Within SevenNet-0 (machine-learned potential), Hf2TaWC4 (C2/m) is found to have a ΔE$_f$ of -0.67 eV/atom.
TiHfSi$_4$ (F222) (+1.2% biaxial strain parallel to (001)) was studied in MACE-MPA-0 (machine-learned potential), where its strain energy per atom equals 4.219 meV/atom and its mean in-plane stress (negative in compression) equals 3.597 GPa.
Within vdW-DF, Cu$_2$PtMn (P4/mmm) (pressurized to 5 GPa) is found to have an electronic density of states near the Fermi level (within about 0.2 eV) of 0.341 states/eV per atom, an average Fermi velocity of 5.046 10⁵ m/s, a spin polarization P close to the Fermi level of -39.01 % and a maximum spin magnetic moment on a single atom of 3.931 μB.
Within EAM (force field), L10-ordered FePt (remark: not the ground state) is found to have a volume per atom of 12.8 Å³ per atom. Measurements on it find a volume of 13.70 Å³/atom (diffraction).
Within mBEEF, LaYSc2O6 (P4/mmm) is found to have a volume per atom of 13.1 Å³ per atom.
Within HSE06, Fe$_4$STe$_3$ (P4mm) (+1.5% biaxial strain parallel to (001)) is found to have a maximum spin magnetic moment on a single atom of 2.961 μB.
Within GGA-PBEsol, Cu$_2$Au$_8$Mn (C2/m) is found to have an electronic density of states near the Fermi level (within about 0.4 eV) of 0.320 states/eV per atom, a spin polarization P close to the Fermi level of -7.67 % and a maximum spin magnetic moment on a single atom of 4.021 μB.
Within r²SCAN, iridium(IV) fluoride (Fdd2) is found to have a lattice parameter a of 9.246 Å, a length of lattice vector b of 9.734 Å, a lattice parameter c of 5.667 Å, a mass density of 6.987 g cm⁻³, a nearest-neighbor distance averaged over all atoms of 1.927 Å and a distance from iridium to the closest atom in its first coordination shell of 1.873 Å. Measurements on it find a = 9.64 Å (296 K, X-ray powder diffraction, on the paper's own axes).
NiMn$_4$Ta$_5$ (P4/mmm) was studied in r²SCAN, where its compression modulus equals 247 GPa.
Within mBEEF, Al$_{12}$WTa$_3$ (Immm) is found to have an electronic density of states near the Fermi level (within about 0.4 eV) of 0.270 states/eV per atom.
Within r²SCAN, Ru$_3$Cr (Pm-3m) (uniaxial strain ∥ [001]: +2.4%) is found to have a mass density of 11.15 g cm⁻³, a nearest-neighbor distance averaged over all atoms of 2.626 Å, a distance from ruthenium to the closest atom in its first coordination shell of 2.626 Å, a maximum distance from Ru to its first-shell neighbors of 2.669 Å and a ⟨ε$_⊥$⟩ of -0.827 %.
Y2Ni3ZnGe4 (P-4m2) was studied in LDA, where its electronic density of states near the Fermi level (within about 0.2 eV) equals 0.383 states/eV per atom.
Within MACE-MPA-0 (machine-learned potential), CdHgTe$_2$ (P-4m2) is found to have a second-order elastic constant C$_{44}$ of 18.81 GPa, a ν (Hill average) of 0.334, an isotropic aggregate V$_P$ of 2.868 km/s, a polycrystalline transverse sound velocity of 1.433 km/s and a Θ$_D$ (elastic) of 143.7 K.
Within MACE-MPA-0 (machine-learned potential), LaAsO4 (I41/amd) (on the lattice of LaVO4) is found to have a second-order elastic constant C$_{44}$ of 38.98 GPa, a ν (Hill average) of 0.343, an isotropic aggregate V$_P$ of 5.511 km/s, a polycrystalline transverse sound velocity of 2.693 km/s and a Θ$_D$ (elastic) of 360.4 K.
HgTiMg$_2$ (P4/mmm) was studied in MACE-MPA-0 (machine-learned potential), where its volume per atom equals 19.7 Å³ per atom.
SnSc$_4$GeSe$_2$ (P2/m) was studied in PET-OMAD-S (machine-learned potential), where its G$_{Hill}$ equals 37.96 GPa, its polycrystalline Young's modulus (Hill) equals 97.48 GPa, its ν (Hill average) equals 0.284, its isotropic aggregate V$_P$ equals 4.914 km/s, its polycrystalline transverse sound velocity equals 2.699 km/s and its Θ$_D$ (elastic) equals 324.3 K.
AgLuS$_2$ (I4$_1$md) (pressurized to 6 GPa) was studied in GGA-PBEsol, where its volume per atom equals 18.8 Å³ per atom.
CrMo$_6$Ta (C2/m) (Cmmm ordering) was studied in HSE12s, where its electronic density of states near the Fermi level (within about 0.4 eV) equals 0.433 states/eV per atom.
rubidium tribromoplumbate (R-3c) was studied in evGW0@r²SCAN, where its computed E$_g$^dir equals 3.733 eV.
Within GGA-PBEsol, BiNaRb$_2$ (P6$_3$/mmc) is found to have a volume per atom of 42.5 Å³ per atom.
Within PET-OMat-S (machine-learned potential), Mg2ZrHfN4 (P2/m) is found to have a compression modulus of 175 GPa.
Within HSE12, Cu$_2$Pt$_3$ (R-3m) is found to have a computed E$_g$ of 0.00 eV.
SnCo$_2$Mn (Fm-3m) was studied in LDA (remark: doubtful: it includes the strain energy of another functional's geometry), where its ΔE$_f$ equals -0.03 eV/atom. In experiments on it, the formation enthalpy is -62.41 kJ/mol (powder, 298 K, high-temperature direct synthesis calorimetry).
CsOsF6 (R-3m) (+1% uniaxial strain along [1-100]) was studied in HSE06, where its maximum spin magnetic moment on a single atom equals 2.353 μB, its strain energy per atom equals -0.040 meV/atom and its axial stress under uniaxial loading (tensile positive) equals 0.189 GPa.
RuCaSrH$_6$ (F-43m) was studied in LDA, where its computed E$_g$^dir equals 2.197 eV.
Within MACE-MPA-0 (machine-learned potential), ZrHfO$_2$Se$_2$ (Pmm2) is found to have a ΔE$_f$ of -2.18 eV/atom.
Within rVV10, C$_6$H$_4$Br$_2$O$_2$Se (Pc) (pressurized to 1.5 GPa) is found to have a volume per atom of 12.6 Å³ per atom. Measurements on C6H4Br2O2Se (Pc) at ambient pressure find a volume of 13.96 Å³/atom (120 K, diffraction).
Within r²SCAN0, NbTaO$_5$ (P4/nmm) is found to have a computed E$_g$ of 5.18 eV.
Within GGA-PBEsol, Ti7Ru (I4/mmm) is found to have a ΔE$_f$ of -0.13 eV/atom.
delta-Al$_3$Pd$_2$ was studied in AM05, where its volume per atom equals 15.9 Å³ per atom.
Within EAM (force field), Pd$_5$Pt$_6$Co (Cmmm) is found to have a volume per atom of 14.5 Å³ per atom.
C5H12Cl2N2Pd (P212121) (at 4.5 GPa) was studied in HSE06, where its electron band mass equals 4.75 mₑ.